LaB6 (Pm-3m) / revPBE+U / average volume per atom: 10.4 Å^3/atom; vs measured: volume = 10.26 Å³/atom (diffraction)
LuScGa2O6 (P-3m1) / SevenNet-l3i5 (machine-learned potential) / average volume per atom: 11.7 Å^3/atom
GaN / DFT (PBEsol) / average volume per atom: 11.4 Å^3/atom; vs measured: volume = 11.52 Å³/atom (diffraction)
VTaC2 (R-3m), +1% biaxial strain in the (10-10) plane / DFT (PBE) / average volume per atom: 10.3 Å^3/atom
In (Fm-3m) / r2SCAN meta-GGA / average volume per atom: 26.3 Å^3/atom; vs measured: In (I4/mmm): volume = 26.02 Å³/atom (diffraction)
CaNi9Ag2 (P63/mmc) / DFT (PBE) / average volume per atom: 13.3 Å^3/atom
Hg2Be3S4Se (R3m) / PET-MAD-S 1.6 (machine-learned potential) / average volume per atom: 19.0 Å^3/atom
SrCr4O7 (C2/c) / PBE+U / average volume per atom: 15.0 Å^3/atom
SrPbTi2O6 (P4/mmm), uniaxial [001] strain of -1% / DFT (PBE) / average volume per atom: 12.3 Å^3/atom
Zr3Sn3N8 (R3) / PET-OMAD-S (machine-learned potential) / average volume per atom: 15.3 Å^3/atom
TiTaRuCo (P4mm) / DFT (PBEsol) / average volume per atom: 14.1 Å^3/atom
ZnMn3O7 (R-3), under biaxial strain of +1% in the (0001) plane / DFT (PBEsol) / average volume per atom: 10.7 Å^3/atom